CsLi2TeI (space group I4mm) | DFT (LDA) | formation energy -1.33 eV per atom
half-Heusler CuMgBi, at p = 3 GPa | DFT-HSE06 (remark: without LO-TO splitting) | ω$_{max}$(Γ) 202 cm^-1
Sc$_3$Ru$_2$Ni (space group Cmmm) | DFT-PBEsol | incompressibility 145 GPa
Mg2Pb3S3Se2 (space group R-3m), +2% biaxial strain in the (10-10) plane | DFT-PBEsol | average volume per atom 24.0 Å³ per atom
B6NP5 (space group P3m1) | DFT-HSE06 | calculated energy gap 1.71 eV
PtNiCuAl$_2$ (space group Cm) | r2SCAN+rVV10 | DOS within ~0.4 eV of E$_F$ 0.434 states/eV per atom
Al$_2$In$_2$AsBi$_3$ (space group Pmm2) | DFT-r2SCAN | density 6.283 g/cm^3 | average nearest-neighbor distance 2.674 Å | lattice constant a 4.524 Å | b-axis lattice constant 9.005 Å | unit-cell parameter c 6.393 Å | average distance from Al to its 4 nearest neighbors 2.703 Å
LiLa2AuO2Se2 (space group P-4m2), +0.8% biaxial strain in the (001) plane | revPBE0 | calculated smallest direct gap 2.885 eV
BaCa$_2$Zn (space group P4/mmm) | DFT-PBEsol | formation energy -0.07 eV per atom
SrCd2SnSi (space group I4mm) | DFT-PBEsol | average volume per atom 24.6 Å³ per atom
CsPbCO3F (space group P-6m2) | DFT-r2SCAN | average volume per atom 18.1 Å³ per atom; vs observed: volume 18.35 Å³/atom (293 K, diffraction)
Rb$_3$BiSe$_4$ (space group I$\bar{4}$3m) | BEEF-vdW | average electron effective mass 0.80 m_0
NaAgS (space group Cmme) | MACE-MPA-0 (machine-learned potential) | incompressibility 29 GPa
Ru2AlSi2 (space group P-3m1) | rMS-RPBEl | formation energy -0.40 eV per atom
full-Heusler TiFe2Ge (space group Fm-3m), on the lattice of TiFe2Si | DFT (LDA) | net spin moment 0.00 μB/atom
Ca$_5$Mg (space group P$\bar{6}$2m) | DFT-HSE06 (remark: doubtful: it includes the strain energy of another functional's geometry) | formation energy 0.04 eV per atom
1T-NbTe2 (space group P-3m1), -1.5% uniaxial strain along [1-100], other dimensions held | HSE06+D3(BJ) | DOS within ~0.2 eV of E$_F$ 0.495 states/eV per atom | mean Fermi speed 5.954 10⁵ m/s | strain energy E$_s$ 2.095 meV atom⁻¹ | uniaxial stress (tension positive) -2.062 GPa
AgPdP (space group F-43m) | RPA@r2SCAN | formation energy 0.04 eV per atom
Y$_3$NiLi$_2$Al$_3$ (space group P$\bar{6}$2m) | MACE-MPA-0 (machine-learned potential) | G$_{Hill}$ 32.36 GPa | Hill-averaged Young's modulus 80.32 GPa | second-order elastic constant C$_{11}$ 87.44 GPa | second-order elastic constant C$_{12}$ 27.06 GPa | second-order elastic constant C$_{13}$ 37.47 GPa | second-order elastic constant C$_{33}$ 87.53 GPa
SnZrSe$_3$Te (space group P3m1) | vdW-DF3-opt2 | average volume per atom 26.9 Å³ per atom
AuCu$_4$In (space group F$\bar{4}$3m) | DFT-HSE06 (remark: doubtful: it includes the strain energy of another functional's geometry) | formation energy -0.04 eV per atom
Ti$_3$Ta$_3$Al$_2$C$_4$ (space group P3m1) | TPSS | DOS within ~0.4 eV of E$_F$ 0.310 states/eV per atom
InGaAsBi (space group P$\bar{4}$m2) | DFT-PBEsol | incompressibility 48 GPa
MnFeAl$_3$ (space group Cmcm) | DFT-PBEsol | excess enthalpy over a mechanical mixture of I4/mmm Fe$_2$Al$_3$ and I4/mmm Mn$_2$Al$_3$ 18.48 meV atom⁻¹ | VRH Poisson's ratio 0.309 | isotropic aggregate V$_P$ 6.949 km/s | transverse wave speed c$_T$ in a polycrystalline solid 3.654 km/s | Debye temperature Θ$_D$ from the average sound velocity 525.4 K